Computed values

PBE+U predicts that FeRh3O6 [Cmmm] has a total magnetic moment per atom of 0.35 μB/atom.
DFT-PBE predicts that chalcopyrite lithium indium disulfide has a bulk modulus B of 37 GPa.
EAM (force field) predicts that AgAu [R-3m] has a polycrystalline shear modulus in the Voigt-Reuss-Hill approximation of 34.10 GPa, a Hill-averaged Young's modulus of 94.50 GPa, a Poisson's ratio νH in the Hill approximation of 0.386, an aggregate compressional wave velocity VP of 3.482 km s⁻¹, a shear sound speed (polycrystalline) of 1.503 km s⁻¹ and a Debye temperature from elastic constants of 197.5 K.
DFT-PBEsol predicts that Fe2GdSi2 [I4/mmm] has a V/N of 14.7 Å3/atom.
DFT-PBEsol predicts that BiAlSc2O6 [R3] has a formation energy of -2.82 eV atom⁻¹.
DFT-PBEsol gives Mn2NiS2Se [P3m1] (+2% biaxial strain in the (11-20) plane) an εzz (z normal to the (11-20) plane) of -1.996 %.
rev-vdW-DF2 gives ordered Nb0.5Ta0.5TiSi2 [Pmmm] a DOS near EF (about ±0.2 eV) of 0.471 states/eV per atom.
DFT-PBEsol predicts that Ga6AsN5 [P31m] (+2.4% biaxial strain in the (0001) plane) has a cell parameter a of 5.880 Å, a unit-cell parameter c of 5.331 Å, a mass density of 5.861 g cm⁻³, a mean nearest-neighbour distance of 2.010 Å, a shortest center-to-vertex distance in the Ga coordination polyhedron of 1.956 Å and a maximum distance from Ga to its first-shell neighbors of 2.093 Å.
DFT-PBEsol predicts that MnVSr3O8 [R3m] (+2% isotropic strain within the (0001) plane) has a conduction-band effective mass of 1.79 mₑ.
PET-MAD-S 1.6 (machine-learned potential) gives TaNbRu2 [P4mm] (at 2 GPa) a V/N of 15.7 Å3/atom.
SevenNet-0 (machine-learned potential) predicts that ordered Hf0.5Zr0.5NbN2 [P2/m] has a lowest ω_opt(Γ) (< 0 if imaginary) of -165.2 cm⁻¹.
HSE06@PBE gives AuLiS [Fddd] (+3% isotropic strain within the (100) plane) a calculated energy gap of 2.11 eV.
PET-OMAD-S (machine-learned potential) gives GeSiO4 [P63] (+1.5% uniaxial strain along [0001]) a strain energy of 1.954 meV/atom and a uniaxial tensile stress (negative in compression) of 2.576 GPa.
DFT-PBE predicts that ordered Co2Hf0.5Zr0.5Si2 [C2/m] (+2% isotropic strain within the (100) plane) has a DOS near EF (about ±0.2 eV) of 0.644 states/eV per atom, a strain energy of 10.45 meV/atom and a mean in-plane stress σ∥ (positive = tensile) of 5.785 GPa.
DFT-PBEsol gives 3C-metallic silver a bulk modulus B of 119 GPa. Measurements on Ag (Fm-3m) find a bulk modulus of 103.6 GPa (single crystal, from (C11+2C12)/3, ultrasonic).
DFT-PBEsol predicts that pyrite-type palladium disulfide (remark: doubtful: the cell is unstable against strain in DFT) has a bulk modulus B of 115 GPa.
PET-MAD-S 1.6 (machine-learned potential) predicts that ordered Hf0.5Zr0.25Ti0.25N [Cmmm] has a V/N of 11.3 Å3/atom.
MACE-MPA-0 (machine-learned potential) gives Ga2FeTe4 [P-42m] (under an applied pressure of 3 GPa) a V/N of 28.9 Å3/atom.
DFT-PBEsol predicts that ilmenite-type ZnGeO3 [R-3] has a V/N of 9.9 Å3/atom.
DFT (LDA) gives SnHfGe2O8 [Cmm2] (+2.4% isotropic strain within the (010) plane) a calculated direct band gap of 1.033 eV.
PBEsol+U gives manganous oxide [R-3m] a V/N of 11.0 Å3/atom. In experiments on MnO (Fm-3m), the volume is 10.97 Å³/atom (diffraction).
MACE-MPA-0 (machine-learned potential) predicts that ordered In1.5Al0.5O3 [R3] (R3 atomic arrangement with 50% mixed pairs) has a V/N of 11.9 Å3/atom.
PET-MAD-S 1.6 (machine-learned potential) predicts that Al2GaN3 [P3m1] (P3m1 atomic arrangement with 17% mixed pairs) has a formation energy of -1.32 eV atom⁻¹.
rev-vdW-DF2 gives PtMoSe4 [P-6m2] a DOS near EF (about ±0.2 eV) of 0.559 states/eV per atom.